DFT results

- triclinic Na₄NiPoO₆ (P1̄): r²SCAN+U site-projected magnetic moment of Ni 1.70 μ_B
- cubic Ra₂AmSnO₆ (Fm3̄m): r2SCAN site-projected magnetic moment of Am 4.58 μ_B, site-projected magnetic moment of O -0.03 μ_B
- hexagonal Hf₂PdAl₃ (P6₃/mmc): r2SCAN site-projected magnetic moment of Hf 0.37 μ_B, site-projected magnetic moment of Pd 0.05 μ_B
- double perovskite Sr₂CeIrO₆: r2SCAN site-projected magnetic moment of Ir 0.48 μ_B [expt.: ordered moment 0.5 μB (for Ir, 4 K, neutron powder diffraction)]
- monoclinic TlSr₂PuBr₈ (P2/m): r²SCAN+rVV10 site-projected magnetic moment of Pu 4.80 μ_B
- rhombohedral Rb₄BiPu₃Se₈ (R3̄m): r²SCAN+rVV10 site-projected magnetic moment of Pu 4.85 μ_B
- tetragonal ScHfZnGa (P4mm): r2SCAN site-projected magnetic moment of Sc 0.08 μ_B
- tetragonal MnPd₇As₂Te₂ (I4/mmm): r2SCAN site-projected magnetic moment of Mn 4.22 μ_B
- cubic Ag₂Ru₂O₇ (Fd3̄m): r2SCAN site-projected magnetic moment of Ag -0.17 μ_B
- CuV2S4 (F-43m): r2SCAN site-projected magnetic moment of V 1.44 μ_B
- rhombohedral Ag₆MnBr₁₂ (R3̄): r²SCAN+U+rVV10 site-projected magnetic moment of Ag -0.05 μ_B, site-projected magnetic moment of Mn 4.39 μ_B
- monoclinic Na₃NbF₇ (Cm): r2SCAN site-projected magnetic moment of Nb 0.51 μ_B
- monoclinic NiFeCl₅ (C2/c): r²SCAN+U+rVV10 site-projected magnetic moment of Ni -1.65 μ_B, site-projected magnetic moment of Fe 3.89 μ_B
- hexagonal La₆AlSb₂ (P6̄2m): r²SCAN+rVV10 site-projected magnetic moment of Al -0.09 μ_B
- monoclinic Sr₂LaUO₆ (P2₁/c): r²SCAN+U site-projected magnetic moment of U 0.90 μ_B
- cubic CaSc₃Fe (Pm3̄m): r2SCAN site-projected magnetic moment of Sc 0.17 μ_B, site-projected magnetic moment of Fe -1.12 μ_B
- cubic MnFe₃ (Pm3̄n): r2SCAN site-projected magnetic moment of Mn -3.24 μ_B, site-projected magnetic moment of Fe 2.73 μ_B
- monoclinic Rb₅IrO₆ (C2/m): r2SCAN site-projected magnetic moment of Ir 0.78 μ_B
- trigonal CaLa₂N (P3̄m1): r²SCAN+rVV10 site-projected magnetic moment of Ca 0.09 μ_B, site-projected magnetic moment of La 0.08 μ_B
- tetragonal EuOsRhSi₂ (I4̄m2): r2SCAN site-projected magnetic moment of Eu 6.68 μ_B, site-projected magnetic moment of Os -0.04 μ_B
- hexagonal CoNi₃ (P6₃/mmc): r2SCAN site-projected magnetic moment of Co 2.08 μ_B, site-projected magnetic moment of Ni 0.81 μ_B [expt.: CoNi3 (alloy, Fm-3m): ordered moment 0.65 μB (for Ni, neutron diffuse scattering); CoNi3 (Fm-3m): ordered moment 1.9 μB (for Co, neutron diffraction)]
- cubic TiNi₇ (Fm3̄m): r2SCAN site-projected magnetic moment of Ti -0.14 μ_B
- YbCrMnP2 (I-4m2): r2SCAN site-projected magnetic moment of Yb 0.16 μ_B, site-projected magnetic moment of Cr -2.61 μ_B, site-projected magnetic moment of Mn 3.35 μ_B, site-projected magnetic moment of P 0.06 μ_B
- trigonal NaCuZnF₆ (P3̄1c): r2SCAN site-projected magnetic moment of Cu 1.21 μ_B, site-projected magnetic moment of F 0.13 μ_B